Simulation summary

Task: estimate the LDA result for thallium bismuth sulfide (space group R-3m) (at p = 2 GPa).
Answer: V/N 24.4 Å³ per atom
In experiments on TlBiS2 (R-3m) at ambient pressure, the volume is 26.59 Å³/atom (295 K, diffraction).

Q: What does GFN1-xTB (tight binding) give for wurtzite gallium nitride (space group P6_3mc) (-1% equibiaxial strain in (0001))?
A: The strain energy Es is 1.767 meV/atom and the mean biaxial stress (tension positive) is -2.219 GPa.